At the Stillinger-Weber (force field) level, CdHg3S2Te2 (Cmm2) (remark: without LO-TO splitting) shows a maximum zone-center phonon frequency (no LO-TO splitting) of 340 1/cm.
According to PBEsol, NbTi2W3N6 (P3m1) (at 10 GPa) has a computed band-gap energy of 0.00 eV.
At the PBE level, TlPI₄ (#65) (remark: doubtful: it includes the strain energy of another functional's geometry) shows a heat of formation of -0.27 eV/atom.
At the LDA level, ordered NiSi₀.₂₅Ge₀.₇₅ (#31) shows a mean density of states in a window of roughly ±0.4 eV centred on EF of 0.292 states/eV per atom.
According to PBEsol, IrPtSi₂ (#11) has a mean density of states in a window of roughly ±0.2 eV centred on EF of 0.132 states/eV per atom.
According to AM05+SOC, PbGe₇ (#156) (uniaxially strained by -1% along [0001]) has a mean density of states in a window of roughly ±0.2 eV centred on EF of 0.138 states/eV per atom.
According to PET-OMat-S (machine-learned potential), Cu₃CS (#38) has a cell volume per atom of 12.2 Å³/atom.
At the EAM (force field) level, D022 TiAl3 (I4/mmm) (-1.5% biaxial strain in the (001) plane) (remark: doubtful: it relaxed to a cell whose proportions differ from the given one's by over 8%) shows a cell volume per atom of 16.5 Å³/atom.
According to PBE+D3(BJ), a freestanding sheet of ordered CuGaS₀.₅Se₁.₅ (remark: doubtful) has an EA of 5.18 eV.
According to PBEsol, ordered Mg₀.₂₅Cd₀.₅Zn₀.₂₅O (#38) (-3.6% (001) biaxial strain) has a computed band-gap energy of 0.28 eV.
According to SCAN, TaSnS₄ (#65) has a mean density of states in a window of roughly ±0.2 eV centred on EF of 0.258 states/eV per atom.
According to HSE06@PBE, ordered SnS₀.₅Se₀.₂₅Te₀.₂₅ (#6) (-1% (001) biaxial strain) has a computed lowest direct band-gap energy E_dir of 1.098 eV.
At the GFN1-xTB (tight binding) level, BN (#194) (optimized from the NiAs prototype) shows a structural energy difference relative to the P6̄m2 form of 1863 meV atom⁻¹.
At the r2SCAN+D3(BJ)-ATM level, LuNbO₄ (#115) shows a lowest zone-center optical phonon frequency (negative if imaginary) of -184.9 1/cm.
At the PBEsol level, Na4Ag4SeSTe2 (I4mm) (+3.6% biaxial strain in the (001) plane, other dimensions held) shows an E_strained − E_unstrained of 12.62 meV atom⁻¹ and a mean in-plane stress (negative in compression) of 2.406 GPa.
According to PBEsol, ordered K₀.₂₅Li₀.₇₅H₂N (#82) has a D_calc of 1.243 g cm⁻³, an avg. NN distance rNN of 1.336 angstrom, a lattice parameter a of 5.008 angstrom, a cell parameter along the c axis of 13.21 angstrom and a mean K-site bond distance (CN = 14) of 2.955 angstrom.
According to PBEsol, YIn3O6 (R3) has a computed band-gap energy of 1.95 eV.
According to SevenNet-l3i5 (machine-learned potential), rock-salt InAs (Fm-3m) (-0.8% biaxial strain in the (111) plane) has an E_strained − E_unstrained of 0.674 meV atom⁻¹ and a mean in-plane stress (negative in compression) of -0.568 GPa.
According to PBEsol, Na4RuIrO6 (C2) (+1% uniaxial strain along [100]) has a maximum first-shell bond length around iridium of 2.056 angstrom and a mean transverse normal strain of -0.289 %.
According to CHGNet 0.3.0 (machine-learned potential), Fe₂Co₃Pt₃ (#115) (+1.6% (001) biaxial strain) has a cell volume per atom of 13.1 Å³/atom.
At the PBEsol level, SnSi₂C₃ (#156) shows a lowest zone-center optical phonon frequency (negative if imaginary) of 131.2 1/cm and a mean electronic dielectric constant ε∞ of 7.894.
According to PBE, InCu₇O₄ (#12) has a shortest In–neighbor distance in the first coordination shell of 2.541 angstrom and a maximum first-shell bond length around indium of 2.541 angstrom.
According to PBE, InBP₂ (#156) has a lowest zone-center optical phonon frequency (negative if imaginary) of 79.48 1/cm.
At the PET-OMat-S (machine-learned potential) level, MnP-type CrP shows a cell volume per atom of 12.2 Å³/atom. In the lab, it shows a volume of 12.47 Å³/atom (diffraction).
According to HSE06@PBE, a sheet of Hf2TeSeS2 (+0.5% biaxial strain in its plane) has a computed lowest direct band-gap energy E_dir of 1.594 eV.
According to SevenNet-0 (machine-learned potential), Mg₂Cu₃Au (#166) has a lowest zone-center optical phonon frequency (negative if imaginary) of 56.75 1/cm.
At the LDA level, GaAlO₃ (#148) (uniaxially strained by +2.4% along [0001]) shows an electron effective mass m* of 0.31 m0.
At the r2SCAN level, Pb₃Sn₂S₄Se (#8) shows an electron effective mass m* of 0.13 m0.
According to PW91, TaC (#156) has a mean density of states in a window of roughly ±0.2 eV centred on EF of 0.477 states/eV per atom.
According to PBEsol, PbTi2SnO6 (P4mm) has a harmonic mean of the directional hole effective masses of 0.454 m0, a G_Hill of 39.72 GPa, a Young's modulus (Voigt–Reuss–Hill average) of 100.7 GPa, an elastic stiffness coefficient c11 of 250.7 GPa and an elastic stiffness coefficient c12 of 57.71 GPa.
According to r2SCAN, Sr3PBi (P-6m2) has a heat of formation of -0.94 eV/atom.
According to SevenNet-l3i5 (machine-learned potential), CdScAlTe₄ (#82) has a G_Hill of 10.71 GPa, a Young's modulus (Voigt–Reuss–Hill average) of 27.66 GPa, an elastic stiffness coefficient c11 of 31.88 GPa, an elastic stiffness coefficient c12 of 17.48 GPa, an elastic stiffness coefficient c13 of 17.25 GPa and an elastic stiffness coefficient c33 of 31.15 GPa.